{"compound": "Sc2PCl2I", "system": "sheet, -3% biaxial strain in its plane", "method": "DFT (PBEsol)", "ionization energy [eV]": 4.46}
{"compound": "PbSiS3", "space_group": "R3c, rhombohedral", "system": "-1% uniaxial strain parallel to [0001]", "method": "PET-OMat-S (machine-learned potential)", "volume [Å³/atom]": 28.7}
{"compound": "ordered Sn0.25Si0.75C", "space_group": "P-43m, cubic", "system": "biaxially strained by -1% in the (111) plane", "method": "DFT (PBEsol)", "volume [Å³/atom]": 11.4}
{"compound": "orthorhombic tridymite (silicon dioxide)", "space_group": "C2221, orthorhombic", "system": "+4.5% uniaxial strain parallel to [010]", "method": "DFT (PBEsol)", "static permittivity": 4.0, "measured": "unstrained SiO2 (amorphous, fused silica): static permittivity = 4 (DC)"}
{"compound": "Ge2ZrTiO6", "space_group": "P4/mmm, tetragonal", "method": "DFT (PBEsol)", "remark": "doubtful", "hole mass (harmonic mean over directions) [m_e]": 1.577}
{"compound": "La2FeAlO6", "space_group": "Fm-3m", "system": "at 2.5 GPa", "method": "hybrid DFT (HSE06)", "net moment [μB/atom]": 0.30}
{"compound": "gallium(III) nitride", "method": "DFT (PBE)", "elastic constant C33 [GPa]": 356.2, "elastic constant C44 [GPa]": 89.11, "Poisson's ratio (Hill average)": 0.253, "Vickers hardness (empirical estimate) [GPa]": 15.71, "longitudinal speed of sound in a polycrystal [km/s]": 7.289, "transverse speed of sound in a polycrystal [km/s]": 4.194, "measured": "C33 = 398 GPa (wurtzite), C44 = 101 GPa (wurtzite), Poisson's ratio = 0.183 (298 K), Vickers hardness = 12 GPa, longitudinal speed of sound = 7.8 km/s (from the single-crystal elastic constants), transverse speed of sound = 4.44 km/s (from the single-crystal elastic constants)"}
{"compound": "TaNbW2C2N2", "space_group": "Pmm2, orthorhombic", "system": "biaxially strained by +3% in the (001) plane", "method": "DFT (r2SCAN)", "volume [Å³/atom]": 11.1}
{"compound": "Cd3SeTe2", "space_group": "P-3m1, trigonal", "system": "external pressure of 3 GPa", "method": "DFT (PBE)", "volume [Å³/atom]": 25.8}
{"compound": "MnFeCo6", "space_group": "P4/mmm", "system": "+1.6% biaxial strain in the (110) plane, other dimensions held", "method": "MEAM (force field)", "energy relative to the unstrained cell [meV/atom]": 7.866, "mean in-plane stress, positive in tension [GPa]": 6.734}
{"compound": "AgLi3H8N4", "space_group": "I-4, tetragonal", "system": "biaxially strained by -3% in the (001) plane", "method": "revPBE", "calculated band gap [eV]": 2.00}
{"compound": "NaBiTe2", "space_group": "P3m1, trigonal", "method": "DFT (PBE)", "hole mass (harmonic mean over directions) [m_e]": 0.351}
{"compound": "Nb5Ge3", "space_group": "I4/mcm, tetragonal", "system": "(110) biaxial strain, ε_∥ = -4.5%, ε_⊥ = 0", "method": "DFT (LDA)", "density of states within about 0.4 eV of the Fermi level [states/eV per atom]": 0.424}
{"compound": "thortveitite-type cadmium diarsenate", "space_group": "C2/m, monoclinic", "system": "biaxially strained by +0.75% in the (001) plane", "method": "DFT (PBE)", "remark": "doubtful: the differences between the cells may be largely numerical noise or rounding", "mean electron mass [m_e]": 0.26}
{"compound": "AgCrSSe", "space_group": "R3m, rhombohedral", "method": "revPBE", "net moment [μB/atom]": 0.75}
{"compound": "ZnHgSSe", "space_group": "R3m, rhombohedral", "system": "under uniaxial strain of +2% in the [11-20] direction, other dimensions fixed", "method": "MACE-MPA-0 (machine-learned potential)", "energy relative to the unstrained cell [meV/atom]": 2.484, "uniaxial stress, positive in tension [GPa]": 1.549}
{"compound": "Fe5Pt3Ni2", "space_group": "P2/m", "method": "DFT (PBE)", "density of states within about 0.2 eV of the Fermi level [states/eV per atom]": 0.597, "spin polarisation near the Fermi level [%]": -30.67, "largest spin moment on one atom [μB]": 2.718}
{"compound": "In2GaP2Bi", "space_group": "P3m1", "method": "PBEsol+D3(BJ)", "density of states within about 0.2 eV of the Fermi level [states/eV per atom]": 0.041}
{"compound": "Ni4AgCuSn2", "space_group": "R-3m, rhombohedral", "method": "MACE-MPA-0 (machine-learned potential)", "remark": "without LO-TO splitting", "top optical phonon [cm-1]": 191}
{"compound": "ordered MoS0.75Te1.25", "space_group": "Cm, monoclinic", "method": "optB88-vdW", "mean electron mass [m_e]": 0.66}
{"compound": "BaMgSi", "space_group": "P4/nmm, tetragonal", "method": "WC", "energy of formation [eV/atom]": -0.43}
{"compound": "ordered Si0.25Ge0.75", "space_group": "P-4m2, tetragonal", "system": "biaxially strained by -1% in the (001) plane", "method": "GFN1-xTB (tight binding)", "energy relative to the unstrained cell [meV/atom]": 1.677, "mean in-plane stress, positive in tension [GPa]": -1.119}
{"compound": "Co2NBr", "space_group": "P3m1", "method": "DFT (PBE)", "remark": "doubtful", "density [g/cm³]": 6.050, "mean distance to the nearest neighbour [Å]": 1.991, "lattice constant a [Å]": 3.252, "lattice constant c [Å]": 6.347, "mean distance from the Br site to its 4 nearest neighbours [Å]": 2.587}
{"compound": "akimotoite (MgSiO3)", "space_group": "R-3", "method": "DFT (PBE)", "shear modulus (Hill average) [GPa]": 117.0, "Young's modulus (Hill average) [GPa]": 290.9, "elastic constant C11 [GPa]": 416.7, "elastic constant C12 [GPa]": 138.8, "elastic constant C13 [GPa]": 68.57, "measured": "shear modulus = 132 GPa (ilmenite, 298 K, Voigt-Reuss-Hill average), C11 = 457 GPa (single crystal, Brillouin spectroscopy at room conditions), C12 = 168 GPa (ilmenite structure, 298 K), C13 = 70 GPa (ilmenite structure, 298 K); MgSiO3 (phase not stated): Young's modulus = 90 GPa (ceramic)"}
{"compound": "KAlF4", "space_group": "I-4m2", "method": "r²SCAN+D4", "mean electronic relative permittivity": 1.770}
{"compound": "A15 Ta3Ge", "space_group": "Pm-3n, cubic", "method": "DFT (PBEsol)", "density of states within about 0.2 eV of the Fermi level [states/eV per atom]": 1.095}
{"compound": "Ga2Al2N3As", "space_group": "Cm, monoclinic", "system": "+0.75% uniaxial strain parallel to [001]", "method": "DFT (r2SCAN)", "density of states within about 0.2 eV of the Fermi level [states/eV per atom]": 0.052}
{"compound": "Janus PtSSe", "method": "AM05", "density of states at the Fermi level [states/eV per atom]": 0.155, "mean Fermi velocity [10⁵ m/s]": 3.021}
{"compound": "ordered Ta0.5Nb0.5P", "space_group": "Imm2, orthorhombic", "system": "under uniaxial strain of +1% in the [010] direction, other dimensions fixed", "method": "DFT (PBE)", "energy relative to the unstrained cell [meV/atom]": 1.602, "uniaxial stress, positive in tension [GPa]": 3.342}
{"compound": "Ca2Ni2Ta3O10", "space_group": "Fmm2, orthorhombic", "method": "DFT (r2SCAN)", "largest spin moment on one atom [μB]": 0.970}
{"compound": "ordered Sn0.2Ge0.2Si0.6", "space_group": "R3m, rhombohedral", "system": "biaxially strained by -1% in the (0001) plane", "method": "DFT (PBE)", "density of states within about 0.2 eV of the Fermi level [states/eV per atom]": 0.055, "energy relative to the unstrained cell [meV/atom]": 2.452, "mean in-plane stress, positive in tension [GPa]": -1.600}
{"compound": "beta-YDS", "method": "rev-vdW-DF2", "remark": "doubtful", "hole mass (harmonic mean over directions) [m_e]": 2.552}